ordered CdS0.25Se0.75 (space group Amm2) by r2SCANh -> calculated widest gap near the Fermi level 1.621 eV, calculated gap between filled and empty levels 1.621 eV
Mo2SSe3 (space group Pmm2) by rVV10 -> calculated widest gap near the Fermi level 0.696 eV, calculated gap between filled and empty levels 0.696 eV
InAl6P4As3 (space group R3m), Ge replacing P (Ge_P) (site 3 of 4), 1 in 12 by PBEsol+D3 -> calculated widest gap near the Fermi level 1.005 eV, calculated gap between filled and empty levels 0.000 eV
ordered Sc0.2In0.6Ga0.2N (space group R3m), Sn replacing In (Sn_In) (site 1 of 3), 1 in 9 by HSE06 -> calculated widest gap near the Fermi level 0.993 eV, calculated gap between filled and empty levels 0.000 eV
SrSnO3 (space group C2221) by r2SCAN50 -> calculated widest gap near the Fermi level 7.032 eV, calculated gap between filled and empty levels 7.032 eV [lab value: SrSnO3 (Pnma): band gap = 3.9 eV (powder, 295 K, UV-Vis-NIR reflectance)]
ordered Sn0.0625Si0.4375Ge0.5 (space group Amm2), neutral Sn-on-Si antisite (Sn_Si) (site 2 of 4), 32-atom cell by HSE06 -> calculated widest gap near the Fermi level 0.935 eV, calculated gap between filled and empty levels 0.935 eV
BaAl4S7 (space group Pmn21), As replacing S (As_S) (site 3 of 4), 1 in 14 by HSE06 -> calculated widest gap near the Fermi level 1.620 eV, calculated gap between filled and empty levels 1.620 eV, net spin moment of the cell 1 μB, largest spin moment on one atom 0.394 μB
PbB2Se4 (space group I422), Bi substituting for Se, 1 in 16 by r2SCANh -> calculated widest gap near the Fermi level 0.959 eV, calculated gap between filled and empty levels 0.774 eV, net spin moment of the cell 1 μB, largest spin moment on one atom 0.176 μB
ordered In0.5Ga0.25Al0.25P (space group P3m1), neutral Al-on-In antisite (Al_In) (site 1 of 2), 32-atom cell by HSE06@PBE -> calculated widest gap near the Fermi level 1.657 eV, calculated gap between filled and empty levels 1.657 eV [lab value: undoped In0.5Ga0.25Al0.25P (alloy, F-43m): band gap = 2.25 eV (disordered alloy, at direct-indirect crossover composition)]
SbN2F5 (space group Immm) by r2SCAN+D3(BJ)-ATM -> calculated widest gap near the Fermi level 5.193 eV, calculated gap between filled and empty levels 5.193 eV
FrAg2CuSe2 (space group C2/m), Mg substituting for Ag, 1 in 8 by DD-r2SCANH -> calculated widest gap near the Fermi level 2.003 eV, net spin moment of the cell 1 μB, largest spin moment on one atom 0.073 μB
ordered Mg0.375Cd0.25Zn0.375Se (space group Pm), P replacing Se (P_Se) (site 7 of 8), 1 in 16 by N12 (remark: doubtful: the moment doesn't fit the electron count, so bands are partly filled on this k-mesh) -> calculated widest gap near the Fermi level 1.131 eV, calculated gap between filled and empty levels 0.000 eV